DFT results

HfTaRh6 (P4/mmm, #123)
functional: HSE06
volume per atom: 14.6 Å³ per atom

Ba4Te3O (Pm-3m, #221)
functional: OFR2
volume per atom: 38.2 Å³ per atom

Zr4NiGa (I422, #97)
functional: MACE-MPA-0 (machine-learned potential)
volume per atom: 19.6 Å³ per atom

GeSi5C5Sn (P3m1), -0.8% biaxial strain in the (0001) plane
functional: HSE06
volume per atom: 12.3 Å³ per atom

SrAg2Se2 (P-3m1, #164)
functional: PET-MAD-S 1.6 (machine-learned potential)
volume per atom: 25.0 Å³ per atom

WPtAl2 (P4/mmm, #123)
functional: AM05+SOC
volume per atom: 14.4 Å³ per atom

Ti2GeC (R3m, #160)
functional: vdW-DF2
volume per atom: 14.4 Å³ per atom

LaAuGa2 (R-3m, #166), -3% biaxial strain in the (0001) plane
functional: r2SCAN+SOC
volume per atom: 21.5 Å³ per atom

CsZnTlF4 (I4mm, #107)
functional: r²SCAN
volume per atom: 18.2 Å³ per atom

Ga3AlPSb3 (Amm2)
functional: PBEsol
volume per atom: 26.5 Å³ per atom

Li2SiS3 (Cmc21, #36), at 6 GPa
functional: r2SCAN+D3(BJ)
volume per atom: 17.1 Å³ per atom

rutile MoO2 (P42/mnm)
functional: MACE-MPA-0 (machine-learned potential)
volume per atom: 12.2 Å³ per atom
experimental value: volume = 11.02 Å³/atom (diffraction)